hybrid DFT (HSE06) run on KSi₃AsSe₅ (space group No. 8) finished: calculated minimum direct band gap = 2.39 eV
DFT (PBE) run on CaBeF₄ (space group No. 121) finished: calculated minimum direct band gap = 7.95 eV
DFT (r2SCAN) run on EuBO3 (space group R-3c) finished: calculated minimum direct band gap = 0.19 eV
r²SCAN+U run on CoFeO(AsO₄) (space group No. 15) finished: calculated minimum direct band gap = 1.96 eV
DFT (r2SCAN) run on Gd4O4Se3 (space group Amm2) finished: calculated minimum direct band gap = 1.56 eV [experiment: Gd4O4Se3 (C2/m): band gap 1.46 eV (powder, diffuse reflectance)]
hybrid DFT (HSE06) run on Y₂O₂(CN₂) (space group No. 164) finished: calculated minimum direct band gap = 5.23 eV
HSE06+D3 run on chalcopyrite AgInSe₂ finished: calculated minimum direct band gap = 1.00 eV, mass per unit volume = 5.87 g/cm^3, energy above the convex hull of competing phases = -19 meV atom⁻¹ [experiment: band gap 1.24 eV (chalcopyrite, direct), density 5.81 g/cm³ (chalcopyrite, X-ray)]
DFT (r2SCAN) run on KAg(IO₃)₂ (space group No. 2) finished: calculated minimum direct band gap = 3.32 eV
hybrid DFT (HSE06) run on Ag2MnO4Cl (space group P4/nmm) finished: calculated minimum direct band gap = 0.73 eV
DFT (PBEsol) run on Pb₆Te₅I₂ (space group No. 12) finished: calculated minimum direct band gap = 0.84 eV
hybrid DFT (HSE06) run on HgPtSe₃ (space group No. 148) finished: calculated minimum direct band gap = 1.49 eV
hybrid DFT (HSE06) run on Sr2OTe (space group P4/nmm) finished: calculated minimum direct band gap = 2.80 eV
hybrid DFT (HSE06) run on LuSbO4 (space group I41md) finished: calculated minimum direct band gap = 2.69 eV
r²SCAN+U run on ZnNi₃O₆ (space group No. 146) finished: calculated minimum direct band gap = 1.14 eV
r²SCANh run on AgZn2BS4 (space group I-42m) finished: calculated minimum direct band gap = 3.44 eV, mass per unit volume = 4.39 g/cm^3
hybrid DFT (HSE06) run on LiMnS₂ (space group No. 58) finished: calculated minimum direct band gap = 1.92 eV
hybrid DFT (HSE06) run on HgHf(BO3)2 (space group R-3) finished: calculated minimum direct band gap = 4.77 eV
hybrid DFT (HSE06) run on TmS₂ (space group No. 14) (remark: 4f levels left out) finished: calculated minimum direct band gap = 1.99 eV
DFT (r2SCAN) run on K₃AgS₂ (space group No. 72) finished: calculated minimum direct band gap = 2.54 eV
hybrid DFT (HSE06) run on Ba2ZnF6 (space group Cmce) finished: calculated minimum direct band gap = 7.35 eV, mass per unit volume = 5.45 g/cm^3
hybrid DFT (HSE06) run on Cu₂(CO₃)Br₂ (space group No. 5) finished: calculated minimum direct band gap = 2.25 eV, mass per unit volume = 4.04 g/cm^3
hybrid DFT (HSE06) run on Ra₂AgSb (space group No. 225) finished: calculated minimum direct band gap = 0.91 eV
HSEsol run on RbNbS3 (space group P63mc) finished: calculated minimum direct band gap = 0.90 eV, mass per unit volume = 3.53 g/cm^3, energy above the convex hull of competing phases = 89 meV atom⁻¹
DFT (r2SCAN) run on VS₄ (space group No. 66) finished: calculated minimum direct band gap = 1.45 eV [experiment: VS4 (C2/c): band gap 1.0 eV (approximate)]